DFT results

Compound	Space group	Case	Method	Remark	Result	lab value
trigonal Pt$_5$SSe$_4$Te$_5$	P3m1	bromine at the selenium position (site 4 of 4), 1 out of 12	r2SCAN	doubtful: it includes the strain energy of another functional's geometry	substitutional energy 0.2 eV	-
Sr2Cu3O5	Cmmm	-	PBEsol+DMFT	-	largest screened d-shell local moment in the paramagnetic phase 0.341 μ_B; largest equal-time local magnetic moment of any d shell 0.907 μ_B	-
monoclinic Al$_2$O$_3$	P2$_1$/c	(001) surface, 5.0 Å thick film	BLYP	-	calculated minimum direct band gap 4.096 eV	bulk Al2O3 (R-3c): band gap = 8.8 eV
monoclinic Cu$_2$MgZnP$_4$O$_{14}$	C2	-	PBEsol	doubtful: the gap is so narrow that the bands may be crossed or inverted	calculated electronic band gap 0.1 eV	-
orthorhombic Ag$_2$CuZn$_3$	Cmmm	(010) surface, 12.6 Å thick film	HSE06	-	calculated electronic band gap 0.0 eV	-
hexagonal Hf$_9$Re$_4$O$_3$	P6$_3$/mmc	neutral rhenium interstitial, 32-atom simulation cell	PBEsol	-	near-Fermi-level density of states (DOS, window half-width ≈ 0.4 eV) 0.613 states/eV per atom	-
triclinic ZnCrPO$_5$	P$\bar{1}$	neutral zinc vacancy, supercell size: 32 atoms, reference: pure elements	r2SCAN+rVV10	doubtful: it includes the strain energy of another functional's geometry	defect formation energy 3.4 eV	-
monoclinic Hf$_2$Zr$_2$S$_3$Se$_5$	Pm	tantalum at the zirconium position (next to 1 S and 5 Se), 1 out of 4	r2SCAN+D3(BJ)	-	substitutional energy 2.2 eV	-
YRh$_2$B$_2$C	-	(100) surface slab, thickness ≈ 8 Å, Pd substituted for the outermost Rh	r2SCAN	-	calculated electronic band gap 0.0 eV	-
hexagonal Al$_3$AsSb$_2$	P6$_3$mc	(10$\bar{1}$0) surface, 7.3 Å thick film	HSE06	-	E$_{surf}$ 0.5 J m⁻²	-
hexagonal Ni$_3$InSn$_2$	P6/mmm	gallium at the indium position, 1 out of 6	optB86b-vdW	-	near-Fermi-level density of states (DOS, window half-width ≈ 0.4 eV) 0.439 states/eV per atom	-
tetragonal BaMgAu$_2$Zn	I$\bar{4}$m2	(100) surface, 6.5 Å thick film	PBEsol	-	near-Fermi-level density of states (DOS, window half-width ≈ 0.2 eV) 0.458 states/eV per atom	-
tetragonal Ta$_8$Ir	I4/mmm	neutral iridium on the tantalum site (14-fold site), Ta-rich case, periodic cell with 27 atoms	PBEsol	-	defect formation energy 1.0 eV	-
tetragonal Sr$_2$Zn$_4$InAl$_3$	P$\bar{4}$m2	neutral aluminum on the zinc site (site 1 of 3), supercell size: 30 atoms, reference: pure elements	HSE06	doubtful: it includes the strain energy of another functional's geometry	defect formation energy -0.2 eV	-
Nb$_2$Co$_3$Sn	-	(10$\bar{1}$0) surface slab, thickness: approx. 9 Å, indexing: ordered cell, substitution: Rh for outermost Co	HSE03+SOC	-	near-Fermi-level density of states (DOS, window half-width ≈ 0.2 eV) 0.752 states/eV per atom	-
trigonal Hf$_3$TiSSe$_7$	P3m1	neutral selenium vacancy (site 2 of 7), 36-atom simulation cell	rVV10	-	near-Fermi-level density of states (DOS, window half-width ≈ 0.4 eV) 0.401 states/eV per atom	-
orthorhombic MgZnGeO$_4$	Imma	-	rigid-ion Morse (force field)	-	polycrystalline transverse sound velocity 4.089 km/s; Θ$_D$ (elastic) 625.8 K	-
VOF$_3$	-	neutral oxygen vacancy in a sheet, 40-atom simulation cell	HSE06	doubtful	CBM depth below vacuum 6.2 eV	-
Ba4Ni	Fdd2	neutral Ba vacancy (14-fold site), 30-atom cell, Ni-rich	r2SCAN	-	defect formation energy 1.8 eV	-
tetragonal ZrCoBC	P4/nmm	-	PBEsol	-	mean atomic volume 10 A^3/atom	-
monoclinic Y$_3$Pt$_2$Ni	P2$_1$/m	(001) surface, 10.5 Å thick film	r2SCAN	-	WF 2.5 eV	-
orthorhombic Hf$_3$CoGe$_2$	Pnma	(001) surface, 15.4 Å thick film	r2SCAN+rVV10	-	WF 4.3 eV	-
tetragonal TaMnIrRh	I$\bar{4}$m2	-	HISS	-	near-Fermi-level density of states (DOS, window half-width ≈ 0.4 eV) 0.356 states/eV per atom; largest single-site spin moment (m$_{max}$) 4.315 μ_B	-
tetragonal Sr$_2$Zn$_3$Ga$_4$Ge	P$\bar{4}$m2	neutral germanium on the gallium site (site 3 of 3), 30-atom simulation cell	r2SCAN+D3(BJ)	-	near-Fermi-level density of states (DOS, window half-width ≈ 0.4 eV) 0.296 states/eV per atom	-
orthorhombic VIr$_2$Al$_8$	Immm	-	PBEsol+DMFT	-	largest screened d-shell local moment in the paramagnetic phase 0.128 μ_B; largest equal-time local magnetic moment of any d shell 1.803 μ_B; quasiparticle mass enhancement factor m*/m$_b$ 1.092	-
FeRh2Sn	I4/mmm	(100) surface, 8.2 Å film	LDA	doubtful	spin polarization P close to the Fermi level -45.30 %	-
alpha-Na$_2$UO$_4$	-	calcium at the sodium position, 1 out of 8	HSE06	-	substitutional energy -2.0 eV	-
cubic RhSn$_2$	Fm$\bar{3}$m	(111) surface, 10.9 Å thick film	PBEsol	-	E$_{surf}$ 0.9 J m⁻²	-
Pt2CuAl	P4/mmm	Ca substituting for Pt, 1 in 16	SevenNet-0 (machine-learned potential)	-	substitutional energy 0.7 eV	-
SiGe	R3m	neutral Si-on-Ge antisite (site 4 of 8), 48-atom cell, Si-rich	r2SCAN	-	defect formation energy 0.0 eV	-
tetragonal Fe$_4$CoNi$_3$	I4/mmm	silver at the nickel position (next to 2 Co, 8 Fe and 2 Ni), 1 out of 12	PBEsol	-	near-Fermi-level density of states (DOS, window half-width ≈ 0.4 eV) 0.996 states/eV per atom; spin polarization P close to the Fermi level -23.93 %; net spin magnetic moment per cell 53.33 μ_B; largest single-site spin moment (m$_{max}$) 2.606 μ_B	-
Ta4Ir5	I4/mmm	-	MACE-MPA-0 (machine-learned potential)	-	stiffness matrix element C44 126.7 GPa; VRH Poisson's ratio 0.341; polycrystalline longitudinal sound velocity 4.389 km/s; polycrystalline transverse sound velocity 2.155 km/s; Θ$_D$ (elastic) 287.4 K	-